DFT results

| crystal | symmetry | case | experimental value | theory | result |
|---|---|---|---|---|---|
| Mg$_2$In$_2$O$_5$ | R3m | uniaxial [0001] strain of +3% | - | HSE06 hybrid DFT | calculated smallest direct gap 3.100 eV |
| LiHfRhPb | F-43m | - | - | DFT-LDA | calculated smallest direct gap 1.759 eV |
| RbK2TlBr4 | P2/m, No. 10 | biaxially strained by +3.6% in the (001) plane, cell otherwise fixed | - | HSE06 hybrid DFT | calculated smallest direct gap 4.720 eV |
| β-ZrMo$_2$O$_8$ | - | -2.25% axial strain along [001] at fixed cross-section | - | HSE06 hybrid DFT | calculated smallest direct gap 4.529 eV |
| BeZnCdTe$_3$ | Cc | - | - | BLYP | calculated smallest direct gap 1.589 eV |
| ZnSn2O5 | Cmcm | - | - | DD-r2SCANH+SOC | calculated smallest direct gap 4.262 eV |
| BBr$_3$ | P6$_3$/m | pressure: 1 GPa | - | r2SCAN+D3(BJ) | calculated smallest direct gap 4.261 eV |
| α-AgGaO$_2$ | R-3m | +1.5% [11-20]/[0001] shear strain | unstrained AgGaO2 (Pna21): band gap = 2.19 eV (powder) | HSE06 hybrid DFT | calculated smallest direct gap 3.447 eV; energy relative to the unstrained cell 0.123 meV/atom; shear stress 0.219 GPa |